DFT results

FeCs<sub>3</sub>O<sub>3</sub> (C2/m, No. 12) / r2SCAN+rVV10 / total magnetic moment per atom: 0.00 Bohr magnetons per atom
Ag<sub>3</sub>LiO<sub>2</sub> (Ibam, No. 72) / HSE06 / theoretical electronic band gap: 1.84 eV
Cs<sub>2</sub>O (Fd-3m, No. 227) / HSE06 / theoretical lowest direct bandgap: 2.30 eV [experiment: Cs2O (R-3m): smallest direct gap = 2.2 eV (powder, 4.2 K, optical absorption)]
GdPd5Cd4 (P4/m) / r²SCAN / mean atomic volume: 17.8 Å^3/atom